Compound & Space group & Case & Functional & Remark & Volume per atom [Å³/atom] & observed \\
\hline
AgScSe$_{2}$ & R3m & under uniaxial strain of -1.5% in the [0001] direction & PBEsol & - & 22.8 & - \\
Sr2NbO4 & I4/mmm & at 10 GPa & MACE-MPA-0 (machine-learned potential) & - & 14.0 & - \\
Mg2SeTe & R-3m & at 2 GPa & PET-OMAD-S (machine-learned potential) & - & 22.1 & - \\
CuInGeS4 & I-4 & - & r2SCAN & - & 22.4 & - \\
ClHI$_{2}$Rb$_{4}$ & Cmmm & - & MACE-MPA-0 (machine-learned potential) & - & 42.9 & - \\
Al$_{3}$AsInSb$_{3}$ & Cm & +3% equibiaxial strain in (001) & PBEsol & - & 29.6 & - \\
AlCZr$_{6}$ & R$\bar{3}$ & - & PBEsol & - & 19.7 & - \\
AuHRb$_{2}$ & R$\bar{3}$m & - & MS1 & - & 36.1 & - \\
GeSi$_{3}$TaW & P4mm & - & r2SCAN & - & 14.3 & - \\
BrCaCl$_{2}$Cs & P4/mbm & - & r2SCAN & - & 33.2 & - \\
CdTi$_{8}$Zn & Cmmm & - & PBEsol & doubtful: it relaxed to a cell whose proportions differ from the given one's by over 8% & 16.6 & - \\
L10 CoPt & - & - & PBEsol & - & 12.9 & volume 13.34 Å³/atom (diffraction) \\